Relaxed structures from a DFT study of interstitial Ti in WSe2 (P63/mmc)

They can include metastable forms and reference structures, such as a clean host or a free molecule. Learned potentials proposed many of the starting structures, and made any amorphous part.

A periodic cell (Se36TiW18, net moment 4 μB), relaxed in DD-RSH-CAM:
55
Lattice="9.9001 0 0 4.95 8.5737 0 0 0 13.1509" pbc="T T T"
Se 4.957 0.966 1.701
Se 3.31 3.816 1.699
Se 6.597 3.813 1.702
Se 9.902 3.821 1.7
Se 8.259 6.67 1.697
Se 11.549 6.672 1.71
Se 1.656 0.959 1.765
Se 8.244 0.961 1.754
Se 4.951 6.669 1.759
W 3.317 1.92 3.366
W 6.587 1.911 3.373
W 9.881 1.941 3.398
W 4.943 4.749 3.373
W 8.249 4.768 3.361
W 11.553 4.752 3.358
W 6.634 7.591 3.399
W 9.889 7.628 3.361
W 13.175 7.619 3.397
Se 1.657 0.962 5.027
Se 4.952 0.963 5.024
Se 8.242 0.963 5.043
Se 3.305 3.814 5.028
Se 6.598 3.815 5.024
Se 9.902 3.839 5.031
Se 4.951 6.669 5.035
Se 8.274 6.66 5.039
Se 11.53 6.661 5.025
Se 3.32 1.913 8.119
Se 6.575 1.913 8.105
Se 9.899 1.905 8.109
Se 4.948 4.734 8.114
Se 8.251 4.758 8.121
Se 11.545 4.76 8.116
Se 6.607 7.61 8.101
Se 9.897 7.61 8.12
Se 13.193 7.612 8.117
W 1.674 0.955 9.748
W 8.215 0.983 9.745
W 4.968 6.633 9.746
W 4.961 0.946 9.783
W 3.297 3.822 9.786
W 6.601 3.806 9.784
W 9.906 3.825 9.771
W 8.262 6.663 9.772
W 11.532 6.653 9.778
Se 3.3 1.902 11.434
Se 6.591 1.903 11.448
Se 9.899 1.905 11.385
Se 4.948 4.753 11.445
Se 8.252 4.761 11.443
Se 11.539 4.758 11.446
Se 6.605 7.612 11.391
Se 9.893 7.608 11.443
Se 13.194 7.614 11.379
Ti 9.898 0.002 13.148
